DFT results

We ran SCAN on substitutional lead on the silver site (Pb<sub>Ag</sub>) (site 1 of 2) in silver antimonide Ag<sub>3</sub>Sb (space group Pmmn, orthorhombic) (dopant: Pb, 16.7%) and found that its density of states within about 0.4 eV of the Fermi energy is 0.297 states/eV per atom.
We ran DFT (PBEsol) on TiO2 (space group Pnma) and found that its theoretical minimum direct energy gap is 3.327 eV. In the lab, TiO2 (anatase, I41/amd) shows a smallest direct gap of 3.5 eV.
We ran r2SCAN+rVV10 on a sheet of Sn3PbO4 (remark: doubtful) and found that its CBM depth below vacuum is 2.7 eV.
We ran MS2 on the (100) surface of HfO2 (space group P42/nmc) (3.5 Å film) and found that its CBM depth below vacuum is 2.0 eV. In the lab, HfO2 (phase not stated) shows an electron affinity of 2.5 eV.
We ran HSE06 hybrid DFT on Rb<sub>2</sub>SnBr<sub>3</sub>Cl<sub>3</sub> (space group Fmm2, orthorhombic) (remark: doubtful) and found that its theoretical max. energy gap near E<sub>F</sub> is 2.847 eV. As measured, Rb2SnBr3Cl3 (alloy, Fm-3m) has an optical gap of 3.14 eV (diffuse reflectance).
We ran MACE-MPA-0 (machine-learned potential) on a neutral vacancy on the aluminum sublattice (V<sub>Al</sub>) (site 1 of 2) in yttrium aluminum nitride Y<sub>2</sub>Al<sub>3</sub>N<sub>5</sub> (space group R-3m, rhombohedral) (relative to the pure elements, supercell of 40 atoms) and found that its formation energy is 5.7 eV.
When a neutral vacancy on the silicon sublattice (V<sub>Si</sub>) (site 5 of 5) in ordered Ge<sub>0.375</sub>Si<sub>0.625</sub> (space group P3m1, trigonal) (simulation box of 32 atoms) is calculated with DFT (PBEsol), the average outward displacement of the defect's nearest neighbors is -0.576 Å and the largest host-atom relaxation distance is 2.010 Å.
We ran DFT (PBE) on the (010) surface of BaPb (space group Cmcm) (19.4 Å film) and found that its density of states within about 0.2 eV of the Fermi energy is 0.390 states/eV per atom.
When a neutral vacancy on the cesium sublattice (V<sub>Cs</sub>) in CsGaS<sub>2</sub>-mC16 (simulation box of 32 atoms) is calculated with r2SCAN+D4, the cell spin magnetic moment is 0.978 μB and the largest on-site spin moment is 0.066 μB.
We ran PW91 on zinc blende tantalum(IV) carbide(110) (thickness t = 5.0 Å) (remark: doubtful) and found that its density of states within about 0.2 eV of the Fermi energy is 0.277 states/eV per atom.
We ran DFT (PBE) on the (100) surface of MoNi3 (space group Pmmn) (6.4 Å film) and found that its E<sub>surf</sub> is 2.2 J/m².
When ordered CsIn<sub>0.5</sub>Al<sub>0.5</sub>BrCl<sub>2</sub> (space group I4/mmm, tetragonal) is calculated with DFT (PBEsol), the theoretical E<sub>g</sub> is 2.2 eV.
We ran DFT (PBEsol) on RuRh2CoAl4 (space group P4mm) (remark: without LO-TO splitting) and found that its maximum zone-center phonon frequency (no LO-TO splitting) is 413 cm^-1.
We ran DFT (PBE) on a neutral vacancy on the oxygen sublattice (V<sub>O</sub>) (4-fold site) in strontium hafnium tin oxide Sr<sub>2</sub>HfSnO<sub>6</sub> (space group I4/m, tetragonal) (relative to the pure elements, supercell of 30 atoms) (remark: doubtful: it includes the strain energy of another functional's geometry) and found that its formation energy is 4.5 eV.
When a neutral Cu vacancy (site 1 of 3) in AuCuSn2 (space group R3) (24-atom cell) is calculated with DFT (PBE), the density of states within about 0.4 eV of the Fermi energy is 0.381 states/eV per atom.
When Hf<sub>2</sub>Ti<sub>2</sub>NbC<sub>4</sub>N (space group Imm2, orthorhombic) is calculated with r2SCAN meta-GGA, the density ρ is 8.996 g/cm³, the average nearest-neighbor distance is 2.201 Å, the cell parameter a is 3.173 Å, the unit cell dimension b is 4.452 Å, the length of lattice vector c is 15.88 Å and the avg. distance from N to its 6 NNs is 2.259 Å.
We ran r2SCAN meta-GGA on a two-dimensional crystal of Hf<sub>2</sub>ZrSe<sub>2</sub>S<sub>4</sub> (remark: doubtful: it includes the strain energy of another functional's geometry) and found that its ΔE<sub>mix</sub> vs. isostructural 2D Hf<sub>2</sub>ZrSe<sub>6</sub> and 2D Hf<sub>2</sub>ZrS<sub>6</sub> is 0.186 meV atom⁻¹.
We ran r2SCAN meta-GGA on ordered In<sub>0.5</sub>Al<sub>0.5</sub>BSb<sub>2</sub>(010) (space group Cm, monoclinic) (thickness t = 8.1 Å) and found that its VBM depth below vacuum is 4.8 eV.
We ran DFT (PBEsol) on CoAl6 (space group I4/mmm) and found that its theoretical E<sub>g</sub> is 0.0 eV.
When a two-dimensional crystal of indium(II) selenide (space group R3m, rhombohedral) (N = 3 layers) is calculated with PBEsol+D3, the theoretical minimum direct energy gap is 0.783 eV. Experiment gives bulk InSe (rhombohedral, R3m) a smallest direct gap of 1.35 eV.
We ran DFT (PBE) on dicobalt silicide(010) (space group Pnma, orthorhombic) (thickness t = 3.7 Å) and found that its average nearest-neighbor distance is 2.373 Å, its distance between the top and bottom atomic planes of the slab is 2.324 Å and its minimum interatomic distance is 2.340 Å.
We ran DFT (PBEsol) on ordered In<sub>0.5</sub>Ga<sub>0.5</sub>Sb (space group P3m1, trigonal) and found that its volume is 32 Å3/atom.
We ran LAK on ditantalum pentoxide(010) (space group Cmmm, orthorhombic) (thickness t = 13.1 Å) and found that its VBM depth below vacuum is 5.9 eV.
When a sheet of Sb4SSe2Te3 is calculated with SCAN (remark: doubtful), the VBM depth below vacuum is 4.9 eV.